rev-vdW-DF2 run on Sr₂ZnAs₂ (space group I4/mmm, No. 139) finished: average volume per atom = 32.1 Å^3/atom
DFT-PBEsol run on Al₃PSb₂ (space group I4̄m2, No. 119) finished: lattice parameter a = 4.186 Å, unit-cell parameter c = 17.75 Å, density = 3.794 g/cm3, mean nearest-neighbour (NN) spacing = 2.535 Å
DFT-PBE run on rock salt LiCl (space group Fm3̄m, No. 225) finished: K0 = 32 GPa; vs experimental value: bulk modulus = 35.4 GPa (4.2 K)
DFT-PBEsol run on CsCl (space group F-43m) finished: density = 2.486 g/cm3, mean nearest-neighbour (NN) spacing = 3.318 Å, lattice parameter a = 7.662 Å, smallest separation between any cesium atom and another atom = 3.318 Å; vs experimental value: CsCl (CsCl type, Pm-3m): density = 3.988 g/cm³
DFT-PBEsol run on Ni₃AgIn₂ (space group P6̄m2, No. 187) finished: average volume per atom = 16.3 Å^3/atom
DFT-PBE run on Na₄H₃I (space group Pm3̄m, No. 221) finished: one-third of the trace of the high-frequency dielectric tensor = 3.230, static refractive index n(0) averaged over directions = 1.797, linear birefringence (e-ray index minus o-ray index) = 0.000
mBJ run on TiOS (space group P2₁3, No. 198) finished: directional harmonic mean hole mass ⟨1/mh*⟩⁻¹ = 0.699 mₑ
DFT-PBE run on AlBAs2 (space group R3m) finished: average volume per atom = 18.7 Å^3/atom
DFT-PBEsol run on Tl₂CdCl₄ (space group I4/mmm, No. 139) finished: average volume per atom = 29.3 Å^3/atom
DFT-PBEsol run on zinc-blende ZnSe (space group F-43m), +2% biaxial strain in the (001) plane, other dimensions held finished: mean nearest-neighbour (NN) spacing = 2.470 Å, shortest bond length from Zn to its first coordination sphere = 2.470 Å, longest Zn–neighbour distance in the first coordination sphere = 2.470 Å
DFT-PBEsol run on ScGaN₂ (space group R3̄m, No. 166) finished: electron effective mass = 0.49 mₑ
DFT-r2SCAN run on NiSi2 (space group Fm-3m), at 2 GPa finished: calculated band gap = 0.00 eV